crystal & space group & case & theory & remark & result & lab value \\
\hline
Fe3 Ru1 Y2 & P6$_{3}$/mmc, No. 194 & (10-10) slab, 13.1 Å thick film & HSEsol & - & net moment 1.3 μB per atom & - \\
Mo2 Rh1 Ta3 & Cmmm, No. 65 & - & PBEsol & - & volume 16 Å³ per atom & - \\
Al1 Ti8 & I4/mmm, No. 139 & (001) slab, 7.9 Å thick film & PBEsol & - & surface energy 1.9 J/m² & - \\
Al2 Rh1 Ta1 & P4/mmm, No. 123 & (110) slab, 8.3 Å thick film & r2SCAN+SOC & - & surface energy 2.2 J/m² & - \\
Cu2 O4 Sc1 & C2/c, No. 15 & La$_{Sc}$, on 1 of 4 sublattice sites & HISS & doubtful: the cell isn't fully relaxed & net spin moment of the cell 4 μB; largest spin moment on one atom 0.742 μB & - \\
Na3Cu3P2Se4S4 & P1 & - & HSEsol & doubtful: it includes the strain energy of another functional's geometry & energy of mixing from Na3Cu3P2S8 and Na3Cu3P2Se8 in the P1 structure 2.447 meV/atom & - \\
Li2 Tl1 & Cmcm, No. 63 & Pb$_{Tl}$, on 1 of 12 sublattice sites & HSE06 & - & density of states within about 0.4 eV of the Fermi level 0.247 states/eV per atom & - \\
Ga1 In7 Se4 Te4 & Pm, No. 6 & Bi$_{Te}$ (site 1 of 4), on 1 of 8 sublattice sites & r2SCAN+D4 & doubtful: it includes the strain energy of another functional's geometry & substitution energy 1.5 eV & - \\
Bi1 Ca1 Pd1 & F-43m, No. 216 & - & PET-OMat-S (machine-learned potential) & - & longitudinal speed of sound in a polycrystal 3.315 km/s; transverse speed of sound in a polycrystal 1.643 km/s; elastic Debye temperature 184.3 K & - \\
Ru2 V5 & C2/m, No. 12 & (100) slab, 9.3 Å thick film & HSE06 & - & calculated band gap 0.0 eV & - \\
Lu2Si2O7 & C2/m & Ru substituting for Si, 1 in 6 & HSE06 & - & calculated widest gap near the Fermi level 3.156 eV; calculated gap between filled and empty levels 3.156 eV & undoped Lu2Si2O7 (C2/m): optical gap 7.15 eV (10 K, exciton peak in synchrotron VUV luminescence excitation) \\
C6 Ge1 Si8 Sn1 & Pm, No. 6 & - & PET-OMat-S (machine-learned potential) & - & energy of formation 0.2 eV per atom & - \\